Simulation summary

We ran r2SCAN+D3(BJ) on GeGaBiSe in P3m1 and found that its heat of formation is -0.21 eV atom⁻¹.
We ran PBEsol on LaYCd₆ in P4/nmm (m/n superlattice, m = 2, n = 2) and found that its modulus of rigidity (Hill average) is 25.17 GPa, its VRH Young's modulus is 66.90 GPa, its Poisson's ratio (Voigt–Reuss–Hill average) is 0.329, its longitudinal acoustic velocity (polycrystalline average) is 3.479 km/s, its transverse acoustic velocity vT in polycrystalline form is 1.756 km/s and its θD from the mean sound velocity is 206.3 K.
We ran HSE06 on SmInSe₂ in R-3m and found that its maximum spin magnetic moment on a single atom is 5.452 μB.
Experiment gives ZrSi (Pnma) a band gap of 0 eV (B27, metallic, no gap). When alpha-zirconium monosilicide in Pnma is calculated with MS-PBEl, the theoretical band gap is 0.00 eV.
We ran PBEsol+D3(BJ) on CdHgSn2Se2 in Pccm (1 + 1 superlattice) (remark: doubtful) and found that its DOS near EF (about ±0.4 eV) is 0.193 states/eV per atom.
When Cd₂Hg₂SeTe₃ in P3m1 (m/n superlattice, m = 2, n = 2) is calculated with SevenNet-l3i5+D3(BJ) (machine-learned potential), the heat of formation is -0.26 eV atom⁻¹.
When RbBaP in F-43m is calculated with HSE06, the heat of formation is -0.70 eV atom⁻¹.
We ran MACE-MPA-0 (machine-learned potential) on HfZrCu₂Ga₂ in P-6m2 (m/n superlattice, m = 2, n = 2) and found that its modulus of rigidity (Hill average) is 68.97 GPa, its VRH Young's modulus is 172.3 GPa, its Poisson's ratio (Voigt–Reuss–Hill average) is 0.249, its longitudinal acoustic velocity (polycrystalline average) is 4.772 km/s, its transverse acoustic velocity vT in polycrystalline form is 2.759 km/s and its θD from the mean sound velocity is 359.0 K.
We ran PBEsol on LaSc3As2P2 in Cmm2 (2 + 2 superlattice) and found that its cell volume per atom is 21.1 Å^3/atom.
We ran r2SCAN on Ba₂MoWO₈ in P2/c (m/n superlattice, m = 2, n = 2) and found that its electron effective mass m* is 2.46 m₀.
Experimentally, InP (F-43m) has a volume of 25.27 Å³/atom (diffraction). When WZ indium phosphide is calculated with LDA, the cell volume per atom is 24.6 Å^3/atom.
We ran TPSS on WC-type MoN in P-6m2 and found that its DOS near EF (about ±0.4 eV) is 0.580 states/eV per atom.
When MgCdZnHgSe₄ in Pmm2 (m/n superlattice, m = 1, n = 1) is calculated with LDA (remark: doubtful: it includes the strain energy of another functional's geometry), the heat of formation is -0.63 eV atom⁻¹.
We ran PET-MAD-S 1.6 (machine-learned potential) on Rh₆IrPt in P4/nmm (m/n superlattice, m = 2, n = 2) and found that its compression modulus is 256 GPa.
We ran PET-OMAD-S (machine-learned potential) on Cu₂AlGaS₄ in I-4 (m/n superlattice, m = 1, n = 1) and found that its cell volume per atom is 18.1 Å^3/atom.
When an isolated sheet of lutetium oxybromide (bilayer, 180° twist, Br on top of O) is calculated with vdW-DF-C09, the E_vac − E_CBM is 3.45 eV.
We ran PBEsol on La₂Lu₂Ge₂O in I4/mmm and found that its DOS near EF (about ±0.4 eV) is 0.724 states/eV per atom.
We ran TPSSh on CsRbAgCuTe₂ in P3m1 (m/n superlattice, m = 1, n = 1) and found that its theoretical band gap is 1.15 eV.
We ran PBEsol on CaCuBi in F-43m and found that its cell volume per atom is 23.7 Å^3/atom.
When an isolated sheet of Po₂Bi₂S (bilayer, one layer rotated by 180°, Po directly above Po) is calculated with HSE12, the theoretical band gap is 0.99 eV.
We ran HISS on MnCu₄ZnGa₂ in P4/mmm and found that its theoretical band gap is 0.00 eV.
We ran r2SCAN on BaPdRuSiGe in C222 (m/n superlattice, m = 2, n = 2) and found that its heat of formation is -0.67 eV atom⁻¹.
When MoWFe₂Pt₄ in P4/mmm (m/n superlattice, m = 1, n = 1) is calculated with PBEsol, the cell volume per atom is 14.2 Å^3/atom.
When BaSb₂ in P2₁/m is calculated with PET-OMat-S (machine-learned potential), the heat of formation is -0.71 eV atom⁻¹.